With MACE-MPA-0 (machine-learned potential), we obtain for W3SeO12 (Pmmm) a mean atomic volume of 13.9 A^3/atom. Calculations on Sn₆SSe₃Te₂ (Pm, #6) with PET-OMAD-S (machine-learned potential) yield a mean atomic volume of 27.3 A^3/atom. Calculations on SnSi₄C (Cm, #8) ((010) in-plane biaxial strain of -1.5%) with MACE-MPA-0 (machine-learned potential) yield a mean atomic volume of 19.5 A^3/atom. Calculations on Nb₅P₆ (P6₃/mcm, #193) ((0001) in-plane biaxial strain of +1.5%) with PET-MAD-S 1.6 (machine-learned potential) yield a mean atomic volume of 17.0 A^3/atom. Calculations on Ti3WIrCu5 (Amm2) (at 8 GPa) with PET-MAD-S 1.6 (machine-learned potential) yield a mean atomic volume of 13.1 A^3/atom. With PBEsol, we obtain for ScSn2 (Fd-3m) a mean atomic volume of 25.2 A^3/atom. Calculations on PtNi₂ (P2/m, #10) ((001) in-plane biaxial strain of +1%) with PET-OMat-S (machine-learned potential) yield a mean atomic volume of 12.7 A^3/atom. With GFN1-xTB (tight binding), we obtain for B2NP (P3m1) (+2% uniaxial strain along [0001]) a mean atomic volume of 9.1 A^3/atom. Calculations on ordered ZnS₀.₈Te₀.₂ (I4̄m2, #119) ((001) in-plane biaxial strain of +0.5%) with PBEsol yield a mean atomic volume of 20.9 A^3/atom. With EAM (force field), we obtain for Ag₃Al₅ (P4/mmm, #123) a mean atomic volume of 16.7 A^3/atom. Calculations on Ga₄NPSb₂ (R3m, #160) with MS2 yield a mean atomic volume of 21.7 A^3/atom. With PBEsol, we obtain for CuIn₂ (P3̄m1, #164) (under 2 GPa) a mean atomic volume of 19.4 A^3/atom. With PW91, we obtain for ordered CdTe₀.₅Se₀.₅ (P4̄m2, #115) ((001) in-plane biaxial strain of -4.5%) a mean atomic volume of 31.8 A^3/atom. Calculations on Hf4S5Se3 (Cm) with PBEsol yield a mean atomic volume of 23.0 A^3/atom. Measurements on unstrained SiO2 (P6222) find a volume of 13.23 Å³/atom (diffraction). Calculations on SiO2 (P6222) (-0.75% uniaxial strain along [1-100]) with PBEsol yield a mean atomic volume of 13.8 A^3/atom. In experiments on Bi2Se3 (R-3m), the volume is 28.38 Å³/atom (diffraction). With GFN1-xTB (tight binding), we obtain for Bi2Se3 (C2/c) a mean atomic volume of 24.5 A^3/atom.